Calculated properties

Compound & Symmetry & Case & expt. & Method & Remark & Result \\
\hline
TiSSe & C2/m, #12 & - & - & r²SCAN+rVV10 & - & cell volume per atom 20.7 Å^3/atom \\
ordered RuGe₀.₇₅Si₀.₂₅ & R3, #146 & (0001) biaxial strain, ε = -1% & - & PBE & doubtful: the gap is so narrow that the bands may be crossed or inverted & calculated minimum direct band gap 0.247 eV \\
ordered Ta₀.₅Nb₀.₅O₂ & P2₁/c, #14 & (100) biaxial strain, ε = +2.4% & - & r2SCAN & doubtful & strain energy per atom 17.29 meV atom⁻¹ \\
BaSrZr₂O₆ & P4/mmm, #123 & - & - & SCAN & doubtful & hole effective mass (harmonic mean over directions) 1.283 m_0 \\
HfMoS4 & Pm & - & - & PBE+D3(BJ) & - & cell volume per atom 18.8 Å^3/atom \\
antifluorite Li₂Te & - & uniaxial [001] strain of +1.5% & - & PBE0@PBE & - & calculated minimum direct band gap 4.510 eV \\
SrHfZn₂ & P4/mmm, #123 & uniaxial [001] strain of -1% & - & PBEsol & - & cell volume per atom 21.2 Å^3/atom \\
Al₅InN₆ & P31m, #157 & (0001) biaxial strain, ε = -3% & - & PBE & - & calculated minimum direct band gap 2.990 eV \\
Ta2NbWAl12 & Pmmm & at 5 GPa & - & PBEsol & - & DOS within ~0.4 eV of E_F 0.229 states/eV per atom \\
Ag5CuSn2 & Pmm2 & +0.5% uniaxial strain along [010] & - & PBE & - & DOS within ~0.2 eV of E_F 0.287 states/eV per atom; strain energy per atom 0.062 meV atom⁻¹; σ_uniaxial (tensile > 0) 0.318 GPa \\
Ba₂BiTaO₆ & P4/mmm, #123 & at p = 4 GPa & - & PBE & - & volumetric strain -3.072 % \\
TiNi₂Al₃ & P3̄m1, #164 & - & - & r2SCAN & - & calculated band gap 0.00 eV \\
InP & - & - & band gap = 1.34 eV (zincblende, 300 K, direct) & GW (G0W0 from PBE) & - & calculated minimum direct band gap 0.888 eV \\
GdPdPb₂ & Cmcm, #63 & - & - & PBE+U & - & magnetic moment per atom 0.00 μ_B/atom \\
Se & P3₁21, #152 & - & a = 4.368, c = 4.958 Å (trigonal chain structure, x-ray diffraction), density = 4.79 g/cm³ (metallic, 298 K) & PBE+D3(BJ) & - & a-axis length 4.066 angstrom; length of lattice vector c 5.130 angstrom; volumetric mass density 5.355 g/cm3; average nearest-neighbour interatomic distance 2.441 angstrom; minimum distance from Se to its nearest neighbors 2.441 angstrom; d_max from Se to its first coordination shell 2.441 angstrom \\
Cd3STe2 & Cm & at 1 GPa & - & PET-MAD-S 1.6+D3(BJ) (machine-learned potential) & - & cell volume per atom 30.4 Å^3/atom \\
SiGe₂C & P4̄m2, #115 & +1.5% strain along [100], no Poisson relaxation & - & PBEsol & - & DOS within ~0.2 eV of E_F 0.074 states/eV per atom; strain energy per atom 2.056 meV atom⁻¹; σ_uniaxial (tensile > 0) 2.912 GPa \\
AlN & P-6m2 & - & AlN (P63mc): Poisson's ratio = 0.24 (ceramic, substrate material) & LDA & - & elastic stiffness coefficient c33 50.22 GPa; elastic stiffness coefficient c44 44.63 GPa; ν_H 0.321 \\
SnSSe & Cm, #8 & (001) biaxial strain, ε = +0.8% & - & GLLB-SC & - & calculated minimum direct band gap 1.702 eV \\
Fe₂Mo & P6₃/mmc, #194 & - & - & SevenNet-l3i5 (machine-learned potential) & - & ΔH_f -0.07 eV per atom \\
CoCu & P6̄m2, #187 & +2.25% biaxial strain in (101̄0), no Poisson relaxation & - & PBEsol & - & calculated band gap 0.00 eV \\
zincblende AlP & - & uniaxial [001] strain of -1.5% & unstrained AlP (F-43m): zone-centre TO phonon = 13.2 THz & PBEsol & without LO-TO splitting & maximum zone-center phonon frequency (no LO-TO splitting) 438 cm^-1 \\
Cs₂SnI₆ & Fm3̄m, #225 & +2% strain along [001], no Poisson relaxation & - & r2SCAN & without LO-TO splitting & maximum zone-center phonon frequency (no LO-TO splitting) 158 cm^-1 \\
MnCoNi₆ & P4/mmm, #123 & uniaxial [001] strain of -1.5% & - & PBE & - & cell volume per atom 11.1 Å^3/atom \\